DFT results

Compound, Symmetry, System, Theory, Remark, Result, measured
Be4CrF11, Pmna, -, r2SCAN+U+rVV10, the magnetic order is undecided, maximum on-site magnetic moment 2.40 μ_B; net magnetization 0.13 T, -
BiI3-type vanadium(III) bromide, -, element: V, PBEsol+U+V (U and V by linear response), -, largest atomic magnetic moment from PBEsol+U+V 1.90 μ_B, -
CuNiYb2, Amm2, -, "PBEsol, at 300 K with vibrations", -, PBEsol volume at 300 K including vibrational effects 20.00 Å³/atom, -
CsBiTeO6, P312, -, DFT-HSE06, -, calculated bandgap 3.02 eV, -
TaCoOsGe, F-43m, -, DFT-r2SCAN, -, net magnetization 0.50 μB per atom, -
AsAuK2, Cmcm, -, DFT-PBE, -, ρ 4.72 g cm⁻³; energy above the convex hull of competing phases -50 meV/atom; crystal binding energy relative to isolated atoms 2.47 eV atom⁻¹, -
Al3VO6, Pc, -, DFT-PBE, -, maximum on-site magnetic moment 1.49 μ_B; net magnetization 0.25 T; absolute spin polarisation at the Fermi level 100 %; energy of the lowest non-ferromagnetic order relative to the ferromagnetic state 0.0 meV per magnetic atom, -
Cl3CrNa, C222_1, -, r2SCAN+U, -, maximum on-site magnetic moment 3.46 μ_B; net magnetization 0.00 T; energy of the lowest non-ferromagnetic order relative to the ferromagnetic state -45 meV per magnetic atom, -
L21 MnPd2Sn, -, -, DFT-r2SCAN, -, maximum on-site magnetic moment 4.21 μ_B; net magnetization 0.78 T; absolute spin polarisation at the Fermi level 10 %; energy of the lowest non-ferromagnetic order relative to the ferromagnetic state 31 meV per magnetic atom, "ordered moment = 4.23 μB (for Mn, magnetic and neutron diffraction study), saturation moment per atom = 1.06 μB (L2_1)"
AlLi7Si2, P2_1/m, -, DFT-PBE, -, ρ 1.47 g cm⁻³; energy above the convex hull of competing phases -3 meV/atom; crystal binding energy relative to isolated atoms 2.63 eV atom⁻¹; total density of states (TDOS) at E_F 0.18 per eV per atom, -
CsNp2O7, P4mm, -, DFT-r2SCAN, -, maximum on-site magnetic moment 0.98 μ_B; net magnetization 0.00 T; energy of the lowest non-ferromagnetic order relative to the ferromagnetic state -21 meV per magnetic atom, -
copper metavanadate, I4_122, -, DFT-r2SCAN, -, mean atomic volume 33.3 Å³/atom, -
F4Fe2MnO2, P4_2/mnm, -, r2SCAN+U+rVV10, -, mean atomic volume 11.4 Å³/atom, -
F3LiMn, R32, -, DFT-r2SCAN, -, maximum on-site magnetic moment 4.17 μ_B; net magnetization 0.00 T; energy of the lowest non-ferromagnetic order relative to the ferromagnetic state -24 meV per magnetic atom, -
GaIrW, F-43m, -, r2SCAN+D4, -, ΔE_f -0.24 eV atom⁻¹, -
Ag3F3O3W, R3, -, DFT-r2SCAN, -, ρ 7.25 g cm⁻³; energy above the convex hull of competing phases -24 meV/atom; crystal binding energy relative to isolated atoms 4.42 eV atom⁻¹, -
KBiO2, Fdd2, -, r2SCAN+rVV10, -, net magnetization 0.00 μB per atom, -
FeNiO6Sr2, P4/mmm, -, DFT-r2SCAN, -, ρ 5.82 g cm⁻³; energy above the convex hull of competing phases 77 meV/atom; crystal binding energy relative to isolated atoms 5.04 eV atom⁻¹; total density of states (TDOS) at E_F 0.28 per eV per atom, -
OSTi, P4/nmm, -, r2SCAN+rVV10, -, mean atomic volume 11.7 Å³/atom, -
Dy2Ni3B6, Cmmm, -, DFT-PBE, -, ΔE_f -0.57 eV atom⁻¹, -
Mo5PtB2, I4/mcm, -, DFT-PBE, -, ρ 10.84 g cm⁻³; energy above the convex hull of competing phases 85 meV/atom; crystal binding energy relative to isolated atoms 6.45 eV atom⁻¹; total density of states (TDOS) at E_F 0.54 per eV per atom, -
elpasolite cesium sodium yttrium chloride, -, -, DFT-PBE, -, ΔE_f -2.20 eV atom⁻¹, "formation enthalpy = -2400 kJ/mol (ideal cryolite (elpasolite), cubic, single crystal, 298 K, solution calorimetry with thermochemical cycle)"
GdRu2, P63/mmc, -, DFT-r2SCAN, -, net magnetization 2.08 μB per atom, saturation moment per atom = 2.12 μB (C14)
Al8Cu4Gd, I4/mmm, -, DFT-r2SCAN, -, ΔE_f -0.34 eV atom⁻¹, -
Cu2NaSe4V, Ama2, -, r2SCAN+rVV10, -, ΔE_f -0.69 eV atom⁻¹, -
sodium chromite, I-4, element: Cr, PBEsol+U+V, -, mean Hubbard parameter U from linear-response calculations 6.69 eV; average metal–ligand intersite Hubbard V from linear response 1.30 eV; d-state share of the valence band edge calculated with PBEsol+U+V 36 %, -
ordered Cs0.5Li0.5Cl, P4/nmm, -, r2SCAN+rVV10, -, ΔE_f -2.23 eV atom⁻¹, -
K2ZnSiO4, I-4, -, r2SCAN+U, -, net magnetization 0.00 μB per atom, -
Cl6Cs2CuIn, I4/mmm, -, r2SCAN+rVV10, -, mean atomic volume 26.2 Å³/atom, -
AgTiZnZr, F-43m, -, DFT-r2SCAN, -, mean atomic volume 18.2 Å³/atom, -
AlLi3S3, P1, -, r2SCAN+rVV10, -, ΔE_f -1.46 eV atom⁻¹, -
Gd3SnC, Pm-3m, -, DFT-r2SCAN, -, bulk modulus B 81 GPa, -